scheelite-type SrMoO4 (I41/a) was studied in r²SCAN, where its mean linear thermal expansion at 300 K in the full quasi-harmonic approximation by r2SCAN equals 13.0 10⁻⁶/K, its share of the positive part of the expansion at 300 K that modes with a negative Grüneisen parameter cancel, by r2SCAN equals 0.00 %, its lowest thermal expansion in any direction at 300 K by r2SCAN equals 8.7 10⁻⁶/K and its highest thermal expansion in any direction at 300 K by r2SCAN equals 19.1 10⁻⁶/K. Experiment gives SrMoO4 (I41/a) a linear thermal expansion coefficient of 11.5 10⁻⁶/K (powder, 298 to 1273 K, high-temperature X-ray diffraction). Sr3MoN4 (C2/c, #15) was studied in r²SCAN, where its magnetic moment equals 0.00 μB/atom. LiBiGe3Te5(0001) surface (R3m, #160) was studied in r2SCAN+rVV10 (remark: may be polar), where its surface energy equals 0.56 J/m2. Within r2SCAN+rVV10, TlAc4Te3(100) surface (I4/mmm, #139) is found to have a work function of 2.92 eV. Ca2ZnN2 (I4/mmm, #139) was studied in r2SCAN+rVV10, where its shear modulus equals 50 GPa and its Young's modulus equals 126 GPa. KMgP (P4/nmm) was studied in the study of doping limits (r2SCAN+rVV10, against HSE06's band edges), where its n-type doping limit below the conduction-band bottom equals 0.00 eV, its p-type doping limit above the valence-band top equals -0.34 eV and its lower doping limit equals -0.34 eV. Cu2ZnSiTeSe3(010) surface (Cm, #8) was studied in the study of adsorption in HSE06 (starting from r2SCAN's structures), where its adsorption energy of O by HSE06 equals 0.84 eV, its adsorption energy of S by HSE06 equals 0.17 eV and its adsorption energy of O less that of S by HSE06 equals 0.67 eV. PbSnTe2(001) surface (P4/mmm, #123) was studied in r2SCAN+rVV10, where its surface energy equals 0.34 J/m2.